Task: estimate the vdW-DF3-opt2 result for Ca3WO6 (tricalcium tungstate) (#14).
Answer: lattice parameter a 5.515 Å, b lattice parameter 5.812 Å, lattice constant c 9.673 Å and crystallographic angle β 124.43 °
Experiment gives Ca3WO6 (P21/c) a = 5.546, b = 5.809 Å (powder X-ray diffraction, on the paper's own axes).

Task: estimate the r²SCAN+rVV10 result for perovskite gadolinium manganite.
Answer: lattice parameter a 5.793 Å, b lattice parameter 7.446 Å and lattice constant c 5.311 Å
When it is measured, a = 5.866, b = 7.431, c = 5.318 Å (diffraction, on the paper's own axes).

Task: estimate the DFT (PBE) result for Ag5IO6 (silver orthoperiodate) (#167).
Answer: lattice parameter a 5.998 Å and lattice constant c 32.925 Å
Experimentally, it has a = 5.937, c = 32.147 Å (diffraction).

Q: What does optB88-vdW give for ThSi (thorium monosilicide) (#62)?
A: The lattice parameter a is 7.959 Å, the b lattice parameter is 4.174 Å and the lattice constant c is 5.910 Å.
Experiment gives it a = 7.88, b = 4.15, c = 5.89 Å (diffraction, on the paper's own axes).

Task: estimate the MS2 result for half-Heusler TiNiSb.
Answer: lattice parameter a 5.889 Å
Measurements on it find a = 5.878 Å (diffraction).

Q: What does BEEF-vdW give for Rh2S3 (rhodium sesquisulfide) (#60)?
A: The lattice parameter a is 8.601 Å, the b lattice parameter is 6.072 Å and the lattice constant c is 6.221 Å.
When Rh2S3 (Pbcn) is measured, a = 8.462, b = 5.985, c = 6.138 Å (diffraction, on the paper's own axes).

Q: What does DFT (r2SCAN) give for orthorhombic strontium plumbate?
A: The lattice parameter a is 6.026 Å, the b lattice parameter is 8.366 Å and the lattice constant c is 5.884 Å.
Measurements on it find a = 5.951 Å (powder X-ray diffraction, on the paper's own axes).

Q: What does SCAN give for CsDyZnTe3 (#63)?
A: The lattice parameter a is 4.391 Å, the b lattice parameter is 17.049 Å and the lattice constant c is 11.638 Å.
As measured, it has a = 4.384, b = 16.709, c = 11.619 Å (153 K, diffraction, on the paper's own axes).

Q: What does hybrid DFT (HSE06) give for spinel zinc gallate (#227)?
A: The lattice parameter a is 8.336 Å.
Experimentally, ZnGa2O4 (Fd-3m) has a = 8.34 Å (H1_1 (spinel type), diffraction).

Task: estimate the vdW-DF2 result for rocksalt yttrium antimonide.
Answer: lattice parameter a 6.359 Å
Measurements on YSb (Fm-3m) find a = 6.165 Å (single crystal, 293 K, single-crystal X-ray diffraction).

Task: estimate the DFT (PBEsol) result for SrBi2Nb2O9 (strontium bismuth niobate) (#36).
Answer: lattice parameter a 24.862 Å, b lattice parameter 5.544 Å and lattice constant c 5.555 Å
Measurements on SrBi2Nb2O9 (Cmc21) find a = 25, b = 5.506, c = 5.506 Å (diffraction, on the paper's own axes).

Task: estimate the AM05 result for tetragonal strontium molybdate.
Answer: lattice parameter a 5.411 Å and lattice constant c 12.016 Å
Experimentally, it has a = 5.396, c = 12.025 Å.

Q: What does HSEsol give for Cu2ZnSiS4 (copper zinc silicon sulfide) (#31)?
A: The lattice parameter a is 7.280 Å, the b lattice parameter is 6.392 Å and the lattice constant c is 6.087 Å.
Experiment gives Cu2ZnSiS4 (Pmn21) a = 7.437, b = 6.4, c = 6.139 Å (single crystal, 296 K, single-crystal X-ray diffraction, on the paper's own axes).

Task: estimate the r²SCANh result for CsCuS6 (#2).
Answer: lattice parameter a 7.292 Å, b lattice parameter 10.834 Å, lattice constant c 11.261 Å, lattice angle α 74.44 °, crystallographic angle β 84.98 ° and lattice angle γ 78.09 °

Task: estimate the DFT (r2SCAN) result for Pd2Si (palladium silicide) (#189).
Answer: lattice parameter a 6.472 Å and lattice constant c 3.522 Å
When Pd2Si (P-62m) is measured, a = 6.496 Å (Fe2P type (C22), Pd-rich limit).

Q: What does optB88-vdW give for ilmenite-type sodium bismuthate(V)?
A: The lattice parameter a is 5.657 Å and the lattice constant c is 15.878 Å.
Experimentally, it has a = 5.567, c = 15.989 Å (ilmenite, powder neutron diffraction).